First-principles data

CaAl2Te4 (space group P4/nbm), +1% biaxial strain in the (001) plane by HSE => computed direct gap E$_{g}$,dir 2.009 eV
GeSi6C7 (space group I-4m2), on the lattice of SnSi6C7 by rev-vdW-DF2 => computed direct gap E$_{g}$,dir 1.501 eV
MgO$_{2}$Zn (space group P$\bar{3}$m1, trigonal), at a pressure of 20 GPa by DFT-LDA => computed direct gap E$_{g}$,dir 2.456 eV; vs experiment: MgO2Zn (alloy, P63mc): band gap 4.5 eV (film)
Cd$_{5}$S$_{5}$SeZn (space group P3m1, trigonal) by HSE => computed direct gap E$_{g}$,dir 2.169 eV